Calculated properties

formula; symmetry; functional; calculated E_gap [eV]; expt.
CuNa2P; #63; HSE06; 1.32; -
Pt5Co24; #87; r²SCAN; 0.00; -
Zn3SeS2; #9; HSE06; 3.05; -
2H-WS2; -; HSE06; 1.57; band gap = 1.35 eV (layer-type)
Sr2YNbO6; P21/c; HSE06; 4.89; band gap = 3.9 eV (powder, diffuse reflectance)
Ag2CdO4; I41/amd; evGW0; 2.21; -
B3 BeTe; -; QSGW; 3.54; band gap = 2.8 eV
Tl4SiS4; #9; G0W0 with spin-orbit coupling; 2.92; Tl4SiS4 (phase not stated): band gap = 2.2 eV
Rb2SnO2; P212121; HSE06+D3; 3.10; -
ZnGeAsP; #24; HSE06; 1.63; -
orthorhombic GeS; -; HSE06; 1.71; band gap = 1.59 eV (single crystal, room-temperature absorption)
Cd2MgSe3; #36; G0W0 with spin-orbit coupling; 2.61; -